Calculated properties

We ran DFT (PBEsol) on Cd4HgSTe4 [R3m] and found that its c44 is 12.40 GPa, its polycrystalline Poisson's ratio ν (Hill average) is 0.354, its polycrystalline longitudinal sound velocity is 3.188 km/s, its transverse sound velocity vt of the polycrystalline aggregate is 1.516 km/s and its Debye temperature derived from elastic moduli is 159.6 K.

We ran DFT (PBEsol) on SnCo3Ge2 [P6/mmm] (remark: without LO-TO splitting) and found that its highest phonon wavenumber at q = 0 (without LO–TO splitting) is 320 1/cm.

When KIrS2 [P-3m1] is calculated with DFT (r2SCAN), the computed lowest direct band-gap energy E_dir is 1.676 eV.

We ran DFT (LDA) on β-RbCuC2 (remark: without LO-TO splitting) and found that its highest phonon wavenumber at q = 0 (without LO–TO splitting) is 1997 1/cm. In experiments on RbCuC2 (P42/mmc), the highest zone-centre phonon is 1949 cm⁻¹ (powder, FT-Raman).

When Be4CdSSe4 [Imm2] is calculated with DFT (r2SCAN), the bulk modulus B0 is 75 GPa.

When WTiMo2Te8 [Pmm2] (at 0.5 GPa) is calculated with r2SCAN+rVV10, the density of states N(E) averaged over approximately EF ± 0.4 eV is 0.429 states/eV per atom.

When NaCd2InSe3S [Cm] is calculated with MACE-MPA-0+D3(BJ) (machine-learned potential), the formation energy per atom is -0.72 eV atom⁻¹.

When BaLuF5 [P4/mmm] is calculated with DFT (PBEsol), the direction-averaged hole mass mh (harmonic mean) is 2.543 m_0, the Hill shear modulus is 50.65 GPa, the aggregate Young's modulus Y (VRH) is 129.5 GPa, the c11 is 191.4 GPa and the c12 is 74.44 GPa.

When Pb3SeTe2 [P-3m1] is calculated with TASK, the computed band gap is 1.49 eV.

We ran SevenNet-l3i5 (machine-learned potential) on YCuAl5 [P4/mmm] and found that its formation energy per atom is -0.29 eV atom⁻¹.

When Hf2NbSe2Te4 [P3m1] is calculated with DFT (r2SCAN) (remark: doubtful: it includes the strain energy of another functional's geometry), the formation energy per atom is -1.00 eV atom⁻¹.

When Hf3VN4 [Pmmm] (fixed Hf3TiN4 cell) is calculated with DFT (PBEsol), the density of states N(E) averaged over approximately EF ± 0.2 eV is 0.422 states/eV per atom, the spin polarization near the Fermi level is 16.20 % and the largest local spin magnetic moment μ_spin is 1.094 μ_B.

We ran hybrid DFT (HSE06) on MoN2 [P-6m2] (at 4 GPa) and found that its computed band gap is 1.31 eV.

When TlPSSe2 [Immm] (on the lattice of CsPSSe2) is calculated with DFT (r2SCAN) (remark: without LO-TO splitting), the highest phonon wavenumber at q = 0 (without LO–TO splitting) is 506 1/cm.

When TlPbI3 [R-3] is calculated with HISS, the lowest zone-center optical phonon frequency (negative if imaginary) is 21.55 1/cm.

When FeNiPd2P2 [P-4m2] is calculated with DFT (r2SCAN), the computed band gap is 0.00 eV.